Calculated properties

- In3GaAs4 (P3m1), (11-20) surface, 8.4 Å film: r²SCAN calculated bandgap energy 1.47 eV [experiment: bulk In0.75Ga0.25As (alloy, F-43m): band gap 0.57 eV (12 K, band-to-band photoluminescence peak)]
- Sr$_8$Te$_3$Se$_3$ (#12): HSE06 calculated bandgap energy 0.00 eV